First-principles data

| compound | symmetry | system | functional | remark | net magnetic moment μ [μB/atom] | experiment |
|---|---|---|---|---|---|---|
| PdFeCoNi | Pmmm | under 3 GPa pressure | PBEsol | doubtful: the run may have ended in a false, metastable or unconverged electronic or spin state | 0.43 | PdFeCoNi (alloy, Fm-3m) at ambient pressure: saturation moment per atom = 1.453 μB (50 K, isothermal magnetization) |
| CoAlGe | P4/nmm | - | vdW-DF2 | - | 0.13 | - |
| Mn5Fe2Ni7 | P4/mmm | +1.2% equibiaxial strain in (001) | r2SCAN | - | 2.26 | - |
| CaV2O5 | Pmmn | - | PBEsol | not the ground state | 0.25 | - |
| ordered Fe2CoSi0.5Ge0.5 | P-4m2 | shear strain of +2.25% between the [001] and [100] directions | PBEsol | - | 1.23 | - |
| Pb2FeMoO6 | I4/m | - | HSE06 | doubtful | 0.40 | - |
| NiTa2Cl12 | P-1 | - | PBEsol+SOC | - | 0.13 | - |
| Ti3Co3RuAl | C2221 | - | LDA | doubtful: the smearing may have much effect on the result | 0.00 | - |
| Ti2MnCdC | I4/mmm | with the lattice vectors of Sc2MnCdC | LDA | - | 0.00 | - |
| Heusler FeCo2Ga | - | +1.6% equibiaxial strain in (001) | PBEsol | - | 1.25 | unstrained FeCo2Ga (Fm-3m): saturation moment per atom = 1.29 μB (at 4.2 or 5 K) |
| Li5RhO4 | C2/m | - | TPSS | - | 0.20 | - |
| MnFe2Pt2Pd5 | P4/mmm | with the lattice vectors of MnFe2Pt2Ni5 | BEEF-vdW | - | 1.05 | - |
| GdCoGe3 | Cmmm | - | r2SCAN | - | 1.51 | - |
| FeTi2Ge2 | P4/mbm | - | PBEsol | - | 0.22 | - |
| MgNi5 | Cmmm | - | PBEsol | - | 0.31 | - |
| Ti2MnIr2CoAl2 | P-4m2 | - | PBEsol | - | 0.01 | - |
| Ti3VCrN5 | R3m | -1% equibiaxial strain in (0001) | PBEsol | - | 0.20 | - |
| Cs2RbMnO4 | Imm2 | UUD spin structure | PBEsol | - | 0.08 | - |
| Mn6CAs2 | P-31m | under 10 GPa pressure | optB88-vdW | doubtful | 0.12 | - |
| Fe5Ge | P-3m1 | - | LDA | - | 1.69 | - |
| Rh6CoPt | Cmmm | - | PBEsol | - | 0.32 | - |
| ZrV2O6 | Cm | spins parallel | r2SCAN | - | 0.22 | - |
| MnB2GeO6 | R-3 | FM | mTASK | - | 0.50 | - |
| CrOF2 | C2/c | - | AM05 | - | 0.50 | - |